DFT results

Compound; Symmetry; System; expt.; Theory; Remark; Result
KSbHf2O6; I-42m; -; -; MACE-MPA-0 (machine-learned potential); without LO-TO splitting; highest-frequency Γ mode without LO–TO splitting 749 1/cm
Y4Pd4SiBi; #83; -; -; AM05; -; calculated band gap 0.00 eV
NaSrNiF6; #163; -; -; r2SCAN; -; net magnetization 0.11 Bohr magnetons per atom
BaCaRe2H18; #164; +3.6% strain applied along the [0001] axis; -; HSE06; -; calculated band gap 4.69 eV
Ga2AlN3; #71; +1% strain along [001], no Poisson relaxation; Ga2AlN3 (alloy, P63mc): band gap 4.09 eV (film, photoluminescence peak); PBEsol; -; calculated direct band gap 1.226 eV
Fe3CoPd8; #10; -; -; LDA; -; "DOS within ~0.4 eV of EF 0.962 states/eV per atom; spin polarisation near the Fermi level -50.33 %; largest atomic spin magnetic moment 3.068 μ_B"
CsAuO2; #194; -; -; PBE; -; DOS within ~0.2 eV of EF 0.432 states/eV per atom
FeTeSe; #31; biaxial ε∥ = +1%, (001) plane; -; PBE; -; "longest Se bond length in the first coordination shell 2.781 Å; lattice strain perpendicular to the (001) planes -0.319 %"
Cs2MnCl6; #225; -; a = 10.17 Å (K2PtCl6 type, X-ray powder diffraction); PBEsol; -; "ρ 3.428 g/cm³; ⟨dNN⟩ 2.556 Å; cell length a 10.11 Å; average of the 6 shortest interatomic distances from the Mn site 2.263 Å"
InAl2P2As; #156; -; -; PBEsol; -; average electron effective mass 0.34 m_0
Cd2SeTe; P-4m2; -; -; PBE; -; calculated direct band gap 0.468 eV
NiAl2; #164; -0.8% strain applied along the [0001] axis; -; rev-vdW-DF2; -; volume per atom 13.7 Å³/atom